Computed values

HSE06+D3(BJ) gives PoTe3Se8 (space group P2/m) a computed bandgap of 0.5 eV.
r2SCAN predicts that Ti4V2CN5 (space group P3m1) has a computed bandgap of 0.0 eV.
LDA gives Si7C5 (space group P31m) a computed bandgap of 1.3 eV.
MS-PBEl predicts that Ti (space group Ibam) has a computed bandgap of 0.0 eV. As measured, Ti (P63/mmc) has a band gap of 0 eV (a metal, no gap).
HSE06 predicts that Ga2Al3N5 (space group R3m) (-1.2% biaxial strain parallel to (0001)) has a computed bandgap of 4.2 eV. Experimentally, Ga2Al3N5 (alloy, P63mc) has a band gap of 5.0 eV (film, 10 K, band-edge photoluminescence peak).
LDA predicts that TaNbSi2C4 (space group P3m1) (-4.5% (10-10) biaxial strain, out-of-plane dimension fixed) has a computed bandgap of 0.0 eV.
HSE06 predicts that TiV5 (space group P2/m) has a computed bandgap of 0.0 eV.
HISS+SOC gives MgPd2Cu (space group Fm-3m) a computed bandgap of 0.0 eV.
r²SCAN+rVV10 predicts that CoSb2 (space group I4/mcm) has a computed bandgap of 0.0 eV. When CoSb2 (P21/c) is measured, the band gap is 0.17 eV (thermal gap).
HSE06 predicts that TiCo2Pt (space group P4/mmm) (remark: doubtful) has a computed bandgap of 0.0 eV.
LDA gives CoNiGe2Si2 (space group R-3m) a computed bandgap of 0.0 eV.
HSE06 predicts that BaAgGa3 (space group I4mm) (+2.4% biaxial strain in the (001) plane, other dimensions held) has a computed bandgap of 0.0 eV.
HISS+SOC gives Ti2WMoS2Se6 (space group Pmm2) (-1% biaxial strain parallel to (010)) a computed bandgap of 0.0 eV.
optB86b-vdW gives Nb3Ru2Mo2 (space group R-3m) a computed bandgap of 0.0 eV.
HSE06 predicts that Zr4C2SbTe (space group P-6m2) has a computed bandgap of 0.0 eV.
r2SCAN predicts that V7Al (space group Cmmm) has a computed bandgap of 0.0 eV.